Calculated properties

Within DFT (r2SCAN), kesterite Ag₂ZnSiSe₄ is found to have a volume of 24.1 Å³/atom. B2 RuAl (-3.6% [001] uniaxial strain, lateral dimensions fixed) was studied in DFT (r2SCAN), where its phonon-limited resistivity at 300 K equals 6.0 μΩ cm. As measured, unstrained RuAl (Pm-3m) has a resistivity of 14.3 μΩ cm (polycrystal, 300 K, van der Pauw).